First-principles data

Q: What does PBEsol give for WSiC2 (R3m)?
A: The density is 8.489 g/cm³, the mean distance to the nearest neighbour is 1.927 Å, the lattice constant a is 3.089 Å, the lattice constant c is 16.75 Å and the mean distance from the W site to its 4 nearest neighbours is 2.049 Å.

Q: What does PET-MAD-S 1.6 (machine-learned potential) give for PtNiGe2 (Pmc2_1) (-2.4% biaxial strain in the (001) plane)?
A: The volume is 15 Å³ per atom.

In experiments on GeBi4Te7 (P-3m1), the electron mass is 0.27 m_e (conductivity mass, strongly degenerate n-type, reflectivity).
Task: estimate the r²SCAN result for GeBi4Te7 (P-3m1) (at 2 GPa).
Answer: mean electron mass 0.07 electron masses

Task: estimate the PBE result for CoPdSi4 (R-3m).
Answer: density of states within about 0.4 eV of the Fermi level 0.228 states/eV per atom

In experiments on Bi4Ti3O12 (Fmmm) at ambient pressure, the volume is 12.97 Å³/atom (diffraction).
Task: estimate the PET-MAD-S 1.6 (machine-learned potential) result for BIT (C2/m) (at 8 GPa).
Answer: volume 12 Å³ per atom

Q: What does rVV10 give for Mg3GeO4 (Cm)?
A: The density is 3.890 g/cm³, the mean distance to the nearest neighbour is 2.038 Å, the lattice constant a is 4.322 Å, the lattice constant b is 4.249 Å, the lattice constant c is 9.920 Å and the β of the conventional cell is 100.9 °.

Task: estimate the r²SCAN result for CsTiF3 (Pm-3m).
Answer: volume 16 Å³ per atom

Q: What does MACE-MPA-0 (machine-learned potential) give for RuNiSi2 (Pmn2_1) (remark: without LO-TO splitting)?
A: The top optical phonon is 424 cm⁻¹.

Q: What does MEAM (force field) give for aluminium nitride (Fm-3m) (-1.5% biaxial strain in the (110) plane)?
A: The energy relative to the unstrained cell is 8.552 meV/atom and the mean in-plane stress, positive in tension is -11.10 GPa.

Task: estimate the PET-OMat-S (machine-learned potential) result for PdCoSi2 (Pmc2_1).
Answer: volume 13 Å³ per atom

Q: What does LDA give for BaMg14Ga (Amm2) (+0.5% biaxial strain in the (010) plane)?
A: The lattice constant a is 10.22 Å, the lattice constant b is 6.274 Å, the lattice constant c is 11.65 Å, the density is 2.435 g/cm³, the mean distance to the nearest neighbour is 3.027 Å and the shortest distance from Mg to its first shell of neighbours is 2.813 Å.

Task: estimate the PBE result for YRu3SnSi (P-6m2) (+2.4% biaxial strain in the (0001) plane).
Answer: lattice constant a 5.806 Å, lattice constant c 3.824 Å, density 8.017 g/cm³, mean distance to the nearest neighbour 2.641 Å, shortest distance from Ru to its first shell of neighbours 2.469 Å and longest distance from Ru to its first shell of neighbours 3.101 Å

Experimentally, unstrained SiO2 (quartz, P3121) has a band gap of 9.0 eV (approximate).
Q: What does GLLB-SC give for α-quartz SiO2 (P3221) (-3% biaxial strain in the (0001) plane)?
A: The computed band gap is 9.9 eV.

Q: What does HSE06@PBE give for W3MoO12 (I4mm)?
A: The computed band gap is 2.0 eV.

Q: What does PBE give for Ta2WRu9 (P4/mmm) (+1% biaxial strain in the (001) plane)?
A: The density of states within about 0.4 eV of the Fermi level is 1.025 states/eV per atom.

Q: What does LDA give for a sheet of GeBiSbTe4 (+2.4% biaxial strain in its plane) (remark: doubtful)?
A: The electron affinity is 5.5 eV.